GGA-PBE gives Mo2S3 [P21/m] (-2.4% biaxial strain in the (100) plane) a lattice constant a of 6.243 angstrom, a lattice parameter b of 3.129 angstrom, a c-axis length of 8.461 angstrom, a ρ of 5.922 g/cm3, an average nearest-neighbor distance of 2.385 angstrom and a minimum distance from Mo to its nearest neighbors of 2.336 angstrom. In experiments on unstrained Mo2S3 (monoclinic, P21/m), the density is 5.91 g/cm³. GGA-PBEsol predicts that GaAlNAs [P3m1, #156] has a lattice constant a of 3.564 angstrom, a c-axis length of 5.989 angstrom, a ρ of 4.678 g/cm3, an average nearest-neighbor distance of 2.060 angstrom, a minimum distance from N to its nearest neighbors of 1.882 angstrom and a distance from N to its farthest first-shell neighbor of 2.125 angstrom. GGA-PBEsol predicts that C-type Lu<sub>2</sub>Si<sub>2</sub>O<sub>7</sub> ((010) in-plane biaxial strain of -1%) has a lattice constant a of 6.678 angstrom, a lattice parameter b of 8.933 angstrom, a c-axis length of 4.693 angstrom, a ρ of 6.284 g/cm3, an average nearest-neighbor distance of 1.735 angstrom and a minimum distance from Si to its nearest neighbors of 1.627 angstrom. When Lu2Si2O7 (C2/m) is measured, a = 6.762, b = 8.835, c = 4.711 Å (293 K, X-ray diffraction, on the paper's own axes). When unstrained Lu2Si2O7 (thortveitite type, monoclinic, C2/m) is measured, the density is 6.23 g/cm³. GGA-PBEsol predicts that Co3Au3Sn2 [Amm2] (-1% uniaxial strain along [100]) has a lattice constant a of 4.038 angstrom, a lattice parameter b of 5.652 angstrom, a c-axis length of 11.35 angstrom, a ρ of 12.88 g/cm3, an average nearest-neighbor distance of 2.584 angstrom and a minimum distance from Sn to its nearest neighbors of 2.631 angstrom. GGA-PBE gives Ta<sub>7</sub>TiC<sub>8</sub> [Pmmm, #47] ((001) in-plane biaxial strain of +0.8%) a lattice constant a of 3.180 angstrom, a lattice parameter b of 4.507 angstrom, a c-axis length of 12.55 angstrom, a ρ of 13.02 g/cm3, an average nearest-neighbor distance of 2.229 angstrom and a minimum distance from C to its nearest neighbors of 2.214 angstrom. GGA-PBEsol predicts that rock-salt MgO ((111) in-plane biaxial strain of +4.5%) has a lattice constant a of 4.315 angstrom, a ρ of 3.341 g/cm3, an average nearest-neighbor distance of 2.157 angstrom, a minimum distance from O to its nearest neighbors of 2.157 angstrom, a distance from O to its farthest first-shell neighbor of 2.157 angstrom and an out-of-plane strain normal to (111) of -1.643 %. Experiment gives unstrained MgO (periclase, Fm-3m) a = 4.2 Å (fully sintered) and a density of 3.58 g/cm³ (298 K). GGA-PBE gives Pt<sub>3</sub>Ni<sub>4</sub> [Cm, #8] (without spin polarization) a lattice constant a of 8.350 angstrom, a lattice parameter b of 3.740 angstrom, a c-axis length of 5.884 angstrom, a ρ of 14.97 g/cm3 and an average nearest-neighbor distance of 2.561 angstrom. GGA-PBEsol predicts that WVC<sub>2</sub> [Pmm2, #25] ((001) in-plane biaxial strain of +1%) has a lattice constant a of 2.788 angstrom, a lattice parameter b of 2.883 angstrom, a c-axis length of 4.899 angstrom, a ρ of 10.92 g/cm3, an average nearest-neighbor distance of 2.149 angstrom and a minimum distance from C to its nearest neighbors of 2.142 angstrom. GGA-PBE predicts that Ta<sub>3</sub>VO<sub>10</sub> [Pm, #6] ((001) in-plane biaxial strain of -1%) has a lattice constant a of 3.888 angstrom, a lattice parameter b of 3.779 angstrom, a c-axis length of 12.94 angstrom, a ρ of 6.585 g/cm3, an average nearest-neighbor distance of 1.866 angstrom and a minimum distance from V to its nearest neighbors of 1.611 angstrom. r²SCAN gives cementite (Fe<sub>3</sub>C) [Pnma, #62] a lattice constant a of 5.183 angstrom, a lattice parameter b of 6.533 angstrom, a c-axis length of 4.553 angstrom, a ρ of 7.735 g/cm3 and an average nearest-neighbor distance of 2.020 angstrom. As measured, it has a = 5.084, b = 6.74, c = 4.514 Å (100 K, diffraction, on the paper's own axes) and a density of 7.68 g/cm³ (cohenite, calculated from X-ray cell). GGA-PBEsol predicts that IrCo2NiAl4 [Pmmm] (-2.25% biaxial strain in the (001) plane) has a lattice constant a of 2.826 angstrom, a lattice parameter b of 5.619 angstrom, a c-axis length of 5.999 angstrom, a ρ of 8.309 g/cm3, an average nearest-neighbor distance of 2.464 angstrom and a minimum distance from Co to its nearest neighbors of 2.434 angstrom. GGA-PBEsol predicts that PdNiSi<sub>2</sub> [Pmc2<sub>1</sub>, #26] (-0.8% [100] uniaxial strain) has a lattice constant a of 3.349 angstrom, a lattice parameter b of 5.863 angstrom, a c-axis length of 5.358 angstrom, a ρ of 6.986 g/cm3, an average nearest-neighbor distance of 2.326 angstrom and a minimum distance from Si to its nearest neighbors of 2.302 angstrom. PBE+D3(BJ) gives WMoS<sub>4</sub> [R3m, #160] a lattice constant a of 3.155 angstrom, a c-axis length of 36.09 angstrom, a ρ of 6.535 g/cm3 and an average nearest-neighbor distance of 2.403 angstrom. GGA-PBEsol gives MgSn2O5 [Cmcm] (at 5 GPa) a lattice constant a of 3.913 angstrom, a lattice parameter b of 10.27 angstrom, a c-axis length of 10.10 angstrom, a ρ of 5.593 g/cm3, an average nearest-neighbor distance of 2.001 angstrom and a mean bond length between the Sn site and its 6 nearest neighbours of 2.069 angstrom. GGA-PBE gives ilmenite-type MnSnO<sub>3</sub> [R-3, #148] a lattice constant a of 5.419 angstrom, a c-axis length of 14.65 angstrom, a ρ of 5.926 g/cm3, an average nearest-neighbor distance of 2.086 angstrom, a minimum distance from Sn to its nearest neighbors of 2.077 angstrom and a distance from Sn to its farthest first-shell neighbor of 2.158 angstrom. Experimentally, it has a = 5.359, c = 14.505 Å (diffraction). GGA-PBEsol gives SrSc<sub>2</sub>HfO<sub>6</sub> [Imm2, #44] (P = 4 GPa) a lattice constant a of 5.695 angstrom, a lattice parameter b of 7.843 angstrom, a c-axis length of 5.451 angstrom, a ρ of 6.166 g/cm3, an average nearest-neighbor distance of 2.050 angstrom and a minimum distance from Sc to its nearest neighbors of 1.982 angstrom. GGA-PBE gives a sheet of TiSeTe a lattice constant a of 3.620 angstrom, a lattice parameter b of 6.258 angstrom, an average nearest-neighbor distance of 2.660 angstrom and a distance between the outermost atomic planes of 3.599 angstrom. GGA-PBE gives Hf2Zr4C3N3 [C2/m] (+1.2% biaxial strain in the (100) plane) a lattice constant a of 10.32 angstrom, a lattice parameter b of 4.684 angstrom, a c-axis length of 6.642 angstrom, a ρ of 8.733 g/cm3, an average nearest-neighbor distance of 2.298 angstrom and a minimum distance from Zr to its nearest neighbors of 2.303 angstrom. GGA-PBEsol predicts that ZrPt<sub>2</sub>NiGe<sub>4</sub> [Pm, #6] (-1% [010] uniaxial strain) has a lattice constant a of 5.819 angstrom, a lattice parameter b of 3.726 angstrom, a c-axis length of 6.063 angstrom, a ρ of 10.50 g/cm3, an average nearest-neighbor distance of 2.475 angstrom and a minimum distance from Pt to its nearest neighbors of 2.509 angstrom. PBE+U gives RbGd<sub>2</sub>CuSe<sub>4</sub> [Cmcm, #63] a lattice constant a of 4.185 angstrom, a lattice parameter b of 14.47 angstrom and a c-axis length of 14.54 angstrom. In experiments on RbGd2CuSe4 (Cmcm), a = 4.157, b = 14.227, c = 14.409 Å (153 K, diffraction, on the paper's own axes). GGA-PBEsol gives SnSi3CGe3 [Cm] a lattice constant a of 7.662 angstrom, a lattice parameter b of 7.599 angstrom, a c-axis length of 6.485 angstrom, a ρ of 4.660 g/cm3, an average nearest-neighbor distance of 2.138 angstrom and an angle β between the conventional lattice vectors a and c of 125.2 °. GGA-PBE gives hexagonal Rb<sub>3</sub>As a lattice constant a of 6.174 angstrom, a c-axis length of 10.89 angstrom, a ρ of 3.062 g/cm3, an average nearest-neighbor distance of 3.569 angstrom, a minimum distance from Rb to its nearest neighbors of 3.565 angstrom and a distance from Rb to its farthest first-shell neighbor of 4.025 angstrom. Measurements on it find a = 6.057, c = 10.73 Å (Na3As type). GGA-PBEsol predicts that Ca2BiTaO6 [I4/m] has a lattice constant a of 5.763 angstrom, a c-axis length of 8.415 angstrom, a ρ of 6.726 g/cm3 and an average nearest-neighbor distance of 2.109 angstrom. GGA-PBE gives Nb<sub>3</sub>Ga<sub>2</sub> [P4/mbm, #127] a lattice constant a of 6.937 angstrom, a c-axis length of 3.519 angstrom, a ρ of 8.201 g/cm3 and an average nearest-neighbor distance of 2.587 angstrom. When Nb3Ga2 (P4/mbm) is measured, a = 6.922, c = 3.5 Å (diffraction). PBE+D3(BJ) gives VSSe [P3m1] (+2% biaxial strain in the (0001) plane) a lattice constant a of 3.276 angstrom, a c-axis length of 23.61 angstrom, a ρ of 4.903 g/cm3, an average nearest-neighbor distance of 2.413 angstrom, a minimum distance from S to its nearest neighbors of 2.348 angstrom and a distance from S to its farthest first-shell neighbor of 2.379 angstrom. GGA-PBEsol gives FeCoPtNi [Pmmm, #47] (-1% [010] uniaxial strain) a lattice constant a of 3.599 angstrom, a lattice parameter b of 3.572 angstrom, a c-axis length of 3.696 angstrom, a ρ of 12.88 g/cm3, an average nearest-neighbor distance of 2.535 angstrom and a minimum distance from Pt to its nearest neighbors of 2.535 angstrom. GGA-PBEsol predicts that MgZn<sub>3</sub>O<sub>4</sub> [P3m1, #156] ((0001) in-plane biaxial strain of -1%) has a lattice constant a of 3.219 angstrom, a c-axis length of 10.47 angstrom, a ρ of 5.027 g/cm3, an average nearest-neighbor distance of 1.966 angstrom, a minimum distance from Mg to its nearest neighbors of 1.953 angstrom and a distance from Mg to its farthest first-shell neighbor of 1.978 angstrom. GGA-PBEsol predicts that Mn<sub>2</sub>Fe<sub>3</sub>Ni<sub>7</sub> [Fmmm, #69] ((001) in-plane biaxial strain of -1%) has a lattice constant a of 4.914 angstrom, a lattice parameter b of 6.929 angstrom, a c-axis length of 15.11 angstrom, a ρ of 8.887 g/cm3, an average nearest-neighbor distance of 2.452 angstrom and a minimum distance from Mn to its nearest neighbors of 2.458 angstrom. GGA-PBEsol gives CsVMo<sub>2</sub>O<sub>8</sub> [P-3m1, #164] (P = 8 GPa) a lattice constant a of 5.539 angstrom, a c-axis length of 7.010 angstrom, a ρ of 4.491 g/cm3, an average nearest-neighbor distance of 1.860 angstrom, a minimum distance from Cs to its nearest neighbors of 2.853 angstrom and a distance from Cs to its farthest first-shell neighbor of 3.198 angstrom. As measured, CsVMo2O8 (P-3m1) at ambient pressure has a = 5.662, c = 7.976 Å (diffraction). GGA-PBEsol gives β-Si<sub>3</sub>N<sub>4</sub> a lattice constant a of 7.648 angstrom, a c-axis length of 2.919 angstrom, a ρ of 3.151 g/cm3, an average nearest-neighbor distance of 1.741 angstrom, a minimum distance from Si to its nearest neighbors of 1.738 angstrom and a distance from Si to its farthest first-shell neighbor of 1.746 angstrom. In experiments on Si3N4 (P63/m), a = 7.595 Å (β) and the density is 3.1 g/cm³ (β, ceramic, hot-pressed). GGA-PBEsol gives a two-dimensional crystal of TiBr<sub>3</sub> (uniaxially strained by +0.75% along a shortest lattice vector) a lattice constant a of 6.268 angstrom, a lattice parameter b of 10.91 angstrom, an average nearest-neighbor distance of 2.527 angstrom, a distance between the outermost atomic planes of 3.074 angstrom, a minimum distance from Br to its nearest neighbors of 2.509 angstrom and a distance from Br to its farthest first-shell neighbor of 2.583 angstrom. GGA-PBEsol predicts that CdMnTe2 [P3m1] (remark: not the ground state) has a lattice constant a of 4.515 angstrom, a c-axis length of 7.316 angstrom, a ρ of 5.431 g/cm3 and an average nearest-neighbor distance of 2.726 angstrom.